Calculated properties

Task: estimate the PET-OMat-S (machine-learned potential) result for AgCu8Pt3 (C2/m, monoclinic).
Answer: min. optical phonon freq. at Γ (imag. as negative) 55.58 cm-1

Task: estimate the r²SCAN result for a Ti-for-Co substitution (TiCo) in CsCl-type cobalt monosilicide (with 12.5% titanium) (remark: doubtful).
Answer: D(E) averaged from about 0.4 eV below to about 0.4 eV above EF 0.447 states/eV per atom, spin polarization near the Fermi level -8.26 %, total spin moment per cell 3.618 μB and largest local magnetic moment (spin contribution) 0.947 μB

Task: estimate the PBEsol result for a Hg-for-In substitution (HgIn) in AgCuGaInSe4 (I-4, tetragonal) (on 1 of 4 sublattice sites).
Answer: calculated ε(lowest unoccupied) − ε(highest occupied) 0.000 eV

Q: What does PBEsol give for the (11-20) facet of aluminum (Al) (R-3m, rhombohedral) (t_film = 11.4 Å)?
A: The E_surf is 1.09 J m⁻².
In the lab, Al (Fm-3m) shows a mean surface energy of 1.14 J/m² (at 23-32% of melting temperature, possibly oxidized surface, void annealing).

Task: estimate the r²SCAN result for H4In4KRb3Sb4 (R3m, rhombohedral).
Answer: ΔHf -0.39 eV/atom

Task: estimate the HSEsol result for ZnZr5 (P4/mmm, tetragonal).
Answer: calculated band gap Eg 0.00 eV

Q: What does rev-vdW-DF2 give for a W-for-Zr substitution (WZr) (site 1 of 2) in Hf2N5NbZr2 (C2, monoclinic) (on 1 of 6 sublattice sites)?
A: The D(E) averaged from about 0.4 eV below to about 0.4 eV above EF is 0.320 states/eV per atom.

Task: estimate the AM05 result for Ir5Pd (P-3m1, trigonal).
Answer: D(E) averaged from about 0.4 eV below to about 0.4 eV above EF 1.024 states/eV per atom

Task: estimate the r²SCAN result for Ge3RuSr (11-20) (P6_3/mmc, hexagonal) (t_film = 12.3 Å).
Answer: work function φ 4.11 eV

Q: What does HSE03 give for InPt2U2 (P4/mbm, tetragonal) (remark: not the ground state)?
A: The D(E) averaged from about 0.4 eV below to about 0.4 eV above EF is 0.601 states/eV per atom, the spin polarization near the Fermi level is 7.00 % and the largest local magnetic moment (spin contribution) is 1.968 μB.

Task: estimate the PBEsol+DMFT result for a neutral Pt-on-Pd antisite in FePtPd2Ni4 (Pmmm) (32-atom cell).
Answer: largest persistent d-electron local moment in the paramagnet 2.740 μB and max. instantaneous d moment 2.900 μB

Task: estimate the r²SCAN result for a neutral Sn monovacancy (VSn) in spinel Ge2N4Sn (28-atom cell, chemical potentials of the pure elements).
Answer: E_form 7.64 eV

Task: estimate the PBEsol result for Mn substituting for Fe (site 2 of 4) in Fe5Co3B8 (Cm) (1 in 10).
Answer: cell parameter a 10.42 Å, lattice constant b 6.000 Å, unit-cell parameter c 3.924 Å, average distance from the dopant site to its 7 nearest neighbors 2.129 Å and volume change per atom 0.338 %

Q: What does PBEsol give for the (100) surface of SrMoNiP2 (I-4m2) (5.8 Å film)?
A: The calculated band gap Eg is 0.00 eV.

Q: What does MACE-MPA-0 (machine-learned potential) give for Co3MnNi5Pt7 (Imm2, orthorhombic)?
A: The shear modulus (VRH average) is 93.20 GPa, the Hill Young's modulus EH is 244.3 GPa and the Hill-averaged Poisson ratio is 0.310.

Task: estimate the rVV10 result for ClRhTe (C2/m, monoclinic).
Answer: calculated band gap Eg 0.54 eV
Experimentally, it has a band gap of 0.7 eV (295 K, transmission EELS excitation onset).

Q: What does r²SCAN+D3(BJ) give for a nanosheet of cadmium iodide (CdI2) (R-3m, rhombohedral) (1L nanosheet)?
A: The IP is 6.65 eV.

Task: estimate the v2-sregTM result for Ag2CaSn (001) (Pmmn, orthorhombic) (t_film = 10.6 Å).
Answer: D(E) averaged from about 0.2 eV below to about 0.2 eV above EF 0.258 states/eV per atom

Task: estimate the r²SCAN-L result for YCu3Al2 (P6/mmm).
Answer: D(E) averaged from about 0.4 eV below to about 0.4 eV above EF 0.454 states/eV per atom

Q: What does HISS give for a neutral Ru antisite on the Li site (RuLi) in Ca2LiO6Ru (P2_1/c, monoclinic) (supercell of 40 atoms)?
A: The total spin moment per cell is 11 μB and the largest local magnetic moment (spin contribution) is 1.873 μB.

Q: What does r²SCAN give for a Cd-for-In substitution (CdIn) (site 1 of 2) in AlGaIn2N4 (I-4, tetragonal) (with 12.5% cadmium)?
A: The total spin moment per cell is 0.998 μB and the largest local magnetic moment (spin contribution) is 0.160 μB.

Task: estimate the r²SCAN+SOC result for Pt2Ti (010) (Immm, orthorhombic) (t_film = 11.3 Å) (remark: doubtful: it includes the strain energy of another functional's geometry).
Answer: E_surf 2.70 J m⁻²

Q: What does N12 give for the (110) surface of RuIr4Co3 (P4/mmm) (3.7 Å film)?
A: The calculated band gap Eg is 0.00 eV.

Q: What does SOGGA give for 211 MAX phase vanadium aluminum carbide?
A: The D(E) averaged from about 0.4 eV below to about 0.4 eV above EF is 0.531 states/eV per atom.

Q: What does optB88-vdW give for a neutral Sn vacancy (site 2 of 3) in MgLa2Sn8 (P4/mmm) (33-atom cell)?
A: The D(E) averaged from about 0.4 eV below to about 0.4 eV above EF is 0.556 states/eV per atom.

Task: estimate the PBEsol result for CdMgS2SeZn (C2, monoclinic).
Answer: bulk modulus B0 62 GPa

Q: What does DD-RSH-CAM give for a neutral Li-on-La antisite in LiLaC2O6 (C2/c) (40-atom cell)?
A: The calculated max. energy gap near EF is 5.462 eV, the total spin moment per cell is 2 μB and the largest local magnetic moment (spin contribution) is 0.662 μB.

Task: estimate the PBEsol result for AsSc4Te3 (100) (I4/mmm, tetragonal) (t_film = 8.5 Å).
Answer: E_surf 0.47 J m⁻²

Q: What does SG4 give for GeS2SiY4 (100) (I-4m2, tetragonal) (t_film = 14.1 Å) (remark: doubtful: it includes the strain energy of another functional's geometry)?
A: The E_surf is 0.85 J m⁻².

Task: estimate the HSE06 result for K2O4PTl (100) (Imm2, orthorhombic) (t_film = 5.7 Å).
Answer: calculated smallest direct gap 3.944 eV

Task: estimate the r²SCAN result for CoFe4Mn2 (C2, monoclinic).
Answer: D(E) averaged from about 0.4 eV below to about 0.4 eV above EF 0.724 states/eV per atom, spin polarization near the Fermi level -58.38 % and largest local magnetic moment (spin contribution) 3.599 μB

Q: What does HSE06 give for AuPd8Sn2 (110) (C2/m, monoclinic) (t_film = 7.8 Å) (remark: doubtful: it includes the strain energy of another functional's geometry)?
A: The E_surf is 1.35 J m⁻².